DFT results

Compound, Space group, System, measured, Functional, Remark, Result
TaNbSiTe4, P21, -, -, Boltzmann equation in r²SCAN+rVV10, -, "relative coherence contribution to the lattice thermal conductivity at 300 K (BTE, r2SCAN) 1.00 %; κ_lat anisotropy (most conductive over least conductive direction) at T = 300 K in r2SCAN with a dispersion correction 13.9; lattice thermal conductivity along the least conductive direction at 300 K (BTE, r2SCAN) 1.28 W m⁻¹ K⁻¹; mean phonon Γ/ω (r2SCAN+vdW, 300 K) 0.7 %; average κL at 300 K (BTE, r2SCAN) 11.93 W m⁻¹ K⁻¹"
cubic Cu₃SiH, "Pm3̄m, no. 221", -, -, PBEsol, -, mass density 7.29 g/cm^3; E_hull (compound itself excluded from the hull) 187 meV atom⁻¹; density of states at the Fermi level 0.23 per eV per atom
Ba5SrO6, Cmmm, -, -, HSE06, -, calculated band gap 3.41 eV
VO2, P4/nmm, -, -, r²SCAN+U, -, largest site-resolved magnetic moment 0.70 Bohr magnetons; magnetic polarization J 0.00 T; E(lowest non-FM order) − E(FM) -25 meV per magnetic atom
monoclinic bismuth(III) sulfide (Bi₂S₃), "P2₁/m, no. 11", -, "Bi2S3 (Pnma): electron mass = 0.76 m_e (polycrystal, 3.4e+19 carriers per cm³, 295 K)", HSE06 with spin-orbit coupling where it matters, -, conduction-band effective mass 0.37 m0
orthorhombic Rb₂AgAu₂, "Immm, no. 71", -, -, r²SCAN+rVV10, -, B0 37 GPa
GeO2, I41/amd, -, "GeO2 (rutile, P42/mnm): band gap = 4.68 eV", PBEsol, -, calculated minimum direct energy gap 2.92 eV
rhombohedral Li₄C₄Bi, "R3̄m, no. 166", -, -, r2SCAN, -, calculated band gap 0.00 eV
trigonal NaTlBi₂, "P3̄m1, no. 164", -, -, r²SCAN+rVV10, -, B0 23 GPa
monoclinic aluminium vanadate (AlVO₄), "C2/m, no. 12", -, -, HSE06, -, calculated band gap 3.86 eV
trigonal Ca₂ZnC₆, "P3̄m1, no. 164", -, -, r²SCAN+rVV10, -, magnetic moment per atom 0.00 μB/atom
triclinic C₂H₆B₂F₂ (110) surface, "P1̄, no. 2", -, -, r²SCAN+D4, -, specific surface energy 0.07 J/m²
OsB, P-6m2, -, -, PBEsol, -, V/N 10.2 Å³/atom
rhombohedral LaYGa₂O₆, "R3, no. 146", -, -, r2SCAN, -, hydrostatic charge constant (dh) 13.1 pC/N; algebraically smallest principal piezoelectric strain constant under a polar-axis field -1.3 pC/N; maximum shear-mode piezoelectric charge coefficient 12.5 pC/N; largest squared coupling factor of the thickness-shear mode 6.2 %
hexagonal Hf₃Se₄, "P6₃/mmc, no. 194", -, -, r²SCAN+rVV10, -, mass density 9.48 g/cm^3; E_hull (compound itself excluded from the hull) 114 meV atom⁻¹; cohesive energy 5.74 eV/atom; density of states at the Fermi level 0.69 per eV per atom
orthorhombic Mg₆Cu₂Zn, "Immm, no. 71", -, -, r2SCAN, -, calculated band gap 0.00 eV
cubic LiGeB₃, "Pa3̄, no. 205", -, -, DD-r²SCANH with spin-orbit coupling, -, calculated band gap 2.64 eV
cubic Si₁₆C₁₅N, "I4̄3m, no. 217", -, -, r2SCAN, -, calculated band gap 0.00 eV
orthorhombic CsAsCl₂F₂, "Cmcm, no. 63", -, -, HSE06, -, magnetic moment per atom 0.00 μB/atom
rhombohedral SrGe₂As₂, "R3̄m, no. 166", -, -, r2SCAN, -, B0 49 GPa
tetragonal K₂ZnV₂O₇, "P4̄2₁m, no. 113", -, -, r²SCAN+rVV10, -, E_form -2.44 eV/atom
orthorhombic ordered Cd₀.₅Zn₀.₅P₂, "C222₁, no. 20", -, -, HSEsol, -, magnetic moment per atom 0.00 μB/atom
rhombohedral magnesium nitride (Mg₃N₂), "R3̄c, no. 167", "bands: hse06, direction: fastest, kelvin: 600, field: 100, length: 50", -, ensemble Monte Carlo (on r²SCAN's valleys corrected by HSE06), -, "peak drift velocity vp of electrons at 600 K 2.62 10⁷ cm/s; applied field at 600 K needed to bring electrons to 90% of their highest drift velocity 160 kV/cm; threshold field Eth for peak electron velocity at 600 K 220 kV/cm; drop in electron drift velocity from its peak to its value at twice the peak field at 600 K 32 %; electron drift velocity vd (E = 100 kV/cm, T = 600 K) 1.72 10⁷ cm/s; electron ⟨E⟩ at 100 kV/cm, 600 K 0.133 eV"
Lu6Hf2V5Re3B32, Pm, -, -, HSE06, the magnetic order is undecided, largest site-resolved magnetic moment 0.99 Bohr magnetons; magnetic polarization J 0.00 T